Simulation summary

## RbCrHfF7 in Amm2
r2SCAN+U results
calculated band gap: 2.27 eV

## MnTa2NbS8 in Pmm2
r2SCAN+rVV10 results
largest atomic moment: 2.52 μB
magnetisation: 0.00 T
size of the spin polarisation at Fermi level: 0.0 %
lead of parallel spins over the best other order: -76 meV per magnetic atom

## europium(III) chloride in P6_3/m
r²SCAN results
density: 4.25 g/cm³
cohesive energy: 3.79 eV/atom
observed: density = 4.4 g/cm³ (hexagonal)

## Zr6SiI12 in R-3
r2SCAN+rVV10 results
magnetic moment: 0.00 μB per atom

## LiYF4 in I41/a
PBE0 results
magnetic moment: 0.00 μB per atom

## Pt4TeSe3 in P-42m
r²SCAN results
volume: 22.9 Å³ per atom

## FeNiAs2 in Pmma
r²SCAN results
bulk modulus: 114 GPa

## RbLuTe2 in P63/mmc
r²SCAN results
density: 5.85 g/cm³
energy above competing phases: 20 meV/atom
cohesive energy: 3.95 eV/atom

## LaAgAu in Imm2
r²SCAN results
density: 10.15 g/cm³
cohesive energy: 4.03 eV/atom
states at Fermi level: 0.76 per eV per atom

## Ag2MgO4 in P2/m
r2SCAN+rVV10 results
volume: 14.1 Å³ per atom

## MnCo2CuC in P4/mmm
r²SCAN results
formation energy: 0.14 eV per atom

## Cu2Zn3F12 in R-3
r²SCAN results
largest atomic moment: 1.16 μB
magnetisation: 0.00 T
lead of parallel spins over the best other order: -8 meV per magnetic atom

## Cu2Mg2Se2S in P3m1
HSEsol results
magnetic moment: 0.00 μB per atom

## Ti3Cu4Si4 in Immm
r²SCAN results
magnetic moment: 0.12 μB per atom

## Os2Zn2In in I4/mmm
r²SCAN results
largest atomic moment: 0.37 μB
magnetisation: 0.00 T
size of the spin polarisation at Fermi level: 0.0 %
lead of parallel spins over the best other order: 0.0 meV per magnetic atom

## sodium sulfide in P-62m, compare: structure
RPBE results
volume in RPBE: 22.64 Å³ per atom
formation energy in RPBE: -0.992 eV per atom
observed: Na2S (Fm-3m): volume = 23.39 Å³/atom (diffraction), formation enthalpy = -1.26 eV/atom (298 K, thermochemical tables)

## Mn2WO6 in P6322
r2SCAN+rVV10 results
volume: 11.0 Å³ per atom

## Cs2AgCrCl6 in R-3m
r2SCAN+U results
formation energy: -1.67 eV per atom

## CeTl3 in Pm-3m
r²SCAN results
formation energy: -0.36 eV per atom
observed: formation enthalpy = -42.97 kcal/mol (AuCu3 type, 298 K, DTA)

## K2NiPdF6 in Fm-3m
r²SCAN results
volume: 14.1 Å³ per atom

## Li3Al in P6_3/mmc
PBE results
calculated band gap: 0.00 eV

## Hf2BTe in P63/mmc
r²SCAN results
shear modulus: 93.1 GPa
Young's modulus: 225 GPa

## Sm3Pd3Bi4 in I-43d, compare: mixture
PBEsol results
remark: 4f levels left out
volume in PBEsol: 24.42 Å³ per atom
formation energy in PBEsol: -0.822 eV per atom

## sulvanite-type Cu3TaSe4 in P-43m
r²SCAN results
volume: 22.7 Å³ per atom